Simulation summary

LaYRh6Ga4 in P6/mmm was studied in r2SCAN (remark: doubtful), where its density of states within about 0.4 eV of the Fermi energy equals 0.510 states/eV per atom. Within r²SCAN+D3(BJ), As2Se3 in C2/m (remark: without LO-TO splitting) is found to have a highest phonon wavenumber at q = 0 (without LO–TO splitting) of 252 cm^-1. ordered Si0.375Ge0.625 in P-43m was studied in GW (G₀W₀@PBE), where its computed band gap equals 0.82 eV. Ni in Cmcm was studied in PBEsol, where its crystallographic density D_x equals 8.936 g/cm^3, its ⟨d_NN⟩ equals 2.367 angstrom, its unit-cell edge length a equals 2.388 angstrom, its unit-cell parameter b equals 7.565 angstrom, its lattice constant c equals 2.415 angstrom and its shortest interatomic distance involving Ni equals 2.367 angstrom. Experiment gives Ni (fcc, Fm-3m) a density of 8.8 g/cm³ (298 K). ordered AlP0.5As0.5 in R3m (external pressure of 1.5 GPa) was studied in PBEsol, where its unit-cell edge length a equals 3.918 angstrom, its lattice constant c equals 19.20 angstrom, its crystallographic density D_x equals 3.121 g/cm^3, its ⟨d_NN⟩ equals 2.379 angstrom, its distance from phosphorus to the closest atom in its first coordination shell equals 2.357 angstrom and its longest P bond length in the first coordination shell equals 2.381 angstrom. Mn3ZnN in Pm-3m (-3% biaxial strain in the (001) plane) was studied in PET-OMat-S (machine-learned potential), where its E_strain equals 20.04 meV/atom and its half-trace of the in-plane stress tensor (compression negative) equals -11.30 GPa. Within r²SCAN+rVV10, SnZnO2 in P4mm (external pressure of 6 GPa) is found to have an electron effective mass m* of 0.39 m0. Within LDA, Fe5Co3Pd2 in P4/mmm is found to have an E_form of 0.05 eV atom⁻¹. Within MACE-MPA-0 (machine-learned potential), Ge2Sn5C5 in P3m1 (remark: doubtful: it includes the strain energy of another functional's geometry) is found to have an E_form of 1.17 eV atom⁻¹. Within PBE, TaRu2Al in P4/mmm (ε_[100] = -0.75%, uniaxial) is found to have a computed band gap of 0.00 eV. TiZr2Se6 in Immm was studied in r2SCAN (remark: doubtful: it includes the strain energy of another functional's geometry), where its E_form equals -1.08 eV atom⁻¹. HfTiO4 in Cm (+2% uniaxial strain along [010]) was studied in PBE, where its atomic volume equals 13.7 Å³/atom. Within GLLB-SC, ordered GaP0.625As0.375 in Pm is found to have a directionally averaged hole effective mass (harmonic mean) of 0.208 m0. Within PBEsol, TiSiO4 in Cmmm is found to have an E_form of -2.92 eV atom⁻¹. An isolated sheet of BiSbIBr5 (biaxially strained in plane by +0.75%) was studied in GLLB-SC, where its computed lowest direct band-gap energy E_dir equals 4.107 eV. Within MACE-MPA-0 (machine-learned potential), HfTiSn2O8 in P3m1 is found to have an atomic volume of 28.8 Å³/atom. Within PBEsol, L10 TiGa (under biaxial strain of +2.4% in the (001) plane, other dimensions fixed) is found to have a density of states within about 0.2 eV of the Fermi energy of 0.751 states/eV per atom, an average Fermi velocity of 4.084 10⁵ m/s and an E_strain of 13.75 meV/atom. Within HSE03, Pb3SnTi2O9 in P4mm (biaxially strained by -0.5% in the (001) plane) is found to have a computed band gap of 2.65 eV. Sr2CuBiO6 in Fm-3m was studied in SCAN, where its density of states within about 0.2 eV of the Fermi energy equals 0.239 states/eV per atom. Within PBEsol, barringerite (Fe2P) (FM state) is found to have an atomic volume of 10.7 Å³/atom. In the lab, Fe2P (P-62m) shows a volume of 11.42 Å³/atom (85 K, diffraction). Within PBE, an isolated sheet of Sc2Sb2SeS3Te2 (remark: doubtful) is found to have a conduction band minimum below the vacuum level of 4.60 eV. TiTaNbIr9 in P4mm was studied in MACE-MPA-0 (machine-learned potential), where its E_form equals -0.67 eV atom⁻¹. SnGeTe2 in C2/m (+1.5% biaxial strain in the (100) plane) was studied in PBE, where its atomic volume equals 30.7 Å³/atom. Within PET-MAD-S 1.6 (machine-learned potential), Zr7Nb2 in P-6m2 is found to have an E_form of 0.07 eV atom⁻¹. HfVO4 in Cmmm was studied in PBEsol, where its unit-cell edge length a equals 6.527 angstrom, its unit-cell parameter b equals 6.590 angstrom, its lattice constant c equals 3.080 angstrom, its crystallographic density D_x equals 7.356 g/cm^3 and its ⟨d_NN⟩ equals 1.951 angstrom. ordered In0.5Ga0.5S in P6_3mc was studied in PBE+D3(BJ), where its E_form equals -0.62 eV atom⁻¹. Within r2SCAN, PbZrO3 in P4mm is found to have an atomic volume of 14.6 Å³/atom. Experiment gives PbZrO3 (Pbam) a volume of 14.27 Å³/atom (100 K, diffraction). Within rev-vdW-DF2, CaHfCd2Sn4 in P4/mmm is found to have a minimum optical phonon frequency ω_min at the Γ point (imaginary modes negative) of 59.43 cm^-1. CuCo in R-3m was studied in PBEsol, where its computed band gap equals 0.00 eV. Co3Al2GeO8 in Imm2 was studied in PET-OMat-S (machine-learned potential), where its atomic volume equals 10.2 Å³/atom. Sc2O3 in R-3c was studied in PBE (remark: doubtful: it includes the strain energy of another functional's geometry), where its E_form equals -3.50 eV atom⁻¹. Experiment gives Sc2O3 (Ia-3) a formation enthalpy of -1906.7 kJ/mol (298 K). Within PET-OMAD-S (machine-learned potential), Zn3VN3 in P6_3/mmc is found to have an atomic volume of 11.9 Å³/atom.